Computed values

We ran DFT (LDA) on tetragonal GeSi3 (P-4m2) (+2.4% uniaxial strain parallel to [100]) and found that its volume per atom is 20.7 Å3/atom.
When Ba2BiNbO6 (R-3) (+2% biaxial strain in the (0001) plane) is calculated with DFT-PBEsol, the volume per atom is 15.8 Å3/atom.
When Sr3Se2Te (P-3m1) is calculated with PBEsol+D3, the volume per atom is 31.1 Å3/atom.
We ran PET-OMat-S (machine-learned potential) on Ag2ZnSnS4 (I-42m) and found that its volume per atom is 23.5 Å3/atom.
We ran HSE06+D3 on monoclinic Al2S2ClBr (Cm) and found that its volume per atom is 26.6 Å3/atom.
When Nb8Cr (I4/mmm) is calculated with DFT-PBEsol, the volume per atom is 16.8 Å3/atom.
When Mo6GaGe (Pm-3) is calculated with TM, the volume per atom is 15.0 Å3/atom.
We ran SevenNet-l3i5+D3(BJ) (machine-learned potential) on CsCl-type CsH (Pm-3m) and found that its volume per atom is 27.6 Å3/atom. Measurements on CsH (Fm-3m) find a volume of 32.40 Å³/atom (diffraction).
We ran DFT-PBEsol on PbSi6C7 (I-4m2) and found that its volume per atom is 11.3 Å3/atom.
When monoclinic yttrium hafnium phosphide YHfP2 (C2/m) is calculated with r2SCAN+SOC, the volume per atom is 20.0 Å3/atom.
We ran PET-OMAD-S (machine-learned potential) on delafossite AgGaO2 (R-3m) (-3% (0001) biaxial strain) and found that its volume per atom is 11.3 Å3/atom. Experimentally, unstrained AgGaO2 (Pna21) has a volume of 13.59 Å³/atom (293 K, diffraction).
When cubic strontium gold antimonide SrAuSb (F-43m) is calculated with MACE-MPA-0 (machine-learned potential), the volume per atom is 29.3 Å3/atom. Measurements on SrAuSb (P63/mmc) find a volume of 27.40 Å³/atom (diffraction).
When HfAuZn2 (Fm-3m) is calculated with SCAN+rVV10, the volume per atom is 15.6 Å3/atom.
When rhombohedral Bi3ScSe3Te3 (R3m) is calculated with optPBE-vdW, the volume per atom is 32.2 Å3/atom.
When hexagonal hafnium copper germanide HfCuGe (P63/mmc) is calculated with HISS, the volume per atom is 15.8 Å3/atom.
We ran LAK on hexagonal intermetallic ScRhGa (P-6m2) and found that its volume per atom is 17.4 Å3/atom.
When cubic intermetallic HfAuIn (F-43m) is calculated with DFT-PBEsol, the volume per atom is 21.8 Å3/atom.
We ran TM on hexagonal intermetallic TaCu (P-6m2) and found that its volume per atom is 15.1 Å3/atom.
We ran DFT-HSE06 on tetragonal yttrium iron gallium carbide YFe2Ga2C (P4/mmm) (+1.5% (001) biaxial strain) and found that its volume per atom is 13.6 Å3/atom.
We ran DFT-r2SCAN on NbVW2 (Fm-3m) and found that its volume per atom is 15.6 Å3/atom.
When rhombohedral SiP (R3m) is calculated with r2SCAN+rVV10, the volume per atom is 20.6 Å3/atom. Measurements on SiP (Cmc21) find a volume of 20.64 Å³/atom (293 K, diffraction).
We ran mBEEF on tetragonal NaBa4CuC2O10 (I-42m) (P = 12 GPa) and found that its volume per atom is 13.1 Å3/atom.
We ran DFT (LDA) on monoclinic MgZn3Hg2S5Se (Cm) and found that its volume per atom is 21.6 Å3/atom.
When hexagonal nickel gallium silicide Ni3GaSi2 (P6/mmm) is calculated with MACE-MPA-0 (machine-learned potential), the volume per atom is 13.4 Å3/atom.
When cubic MgO2 (-3% (001) biaxial strain) is calculated with DFT-PBEsol, the volume per atom is 9.1 Å3/atom.
When orthorhombic lanthanum scandium indium nitride LaScIn2N4 (Cmmm) is calculated with WC, the volume per atom is 13.8 Å3/atom.
When corundum V2O3 (R-3c) (+2% biaxial strain in the (11-20) plane) is calculated with DFT-HSE06 (remark: doubtful: it relaxed to a cell whose proportions differ from the given one's by over 8%), the volume per atom is 10.3 Å3/atom. When unstrained V2O3 (R-3c) is measured, the volume is 9.91 Å³/atom (diffraction).
When trigonal W4S5Se3 (P3m1) is calculated with r2SCAN+D3(BJ), the volume per atom is 18.9 Å3/atom.
We ran DFT-PBEsol on tetragonal InGaB2N4 (I-42m) and found that its volume per atom is 9.1 Å3/atom.
When tetragonal intermetallic Ti2Au (I4/mmm) is calculated with PET-OMat-S (machine-learned potential), the volume per atom is 17.2 Å3/atom.
We ran DFT-r2SCAN on tetragonal Cs4Na4PoTe3 (I4mm) and found that its volume per atom is 41.3 Å3/atom.
When half-Heusler TiCoSb is calculated with WC, the volume per atom is 16.4 Å3/atom.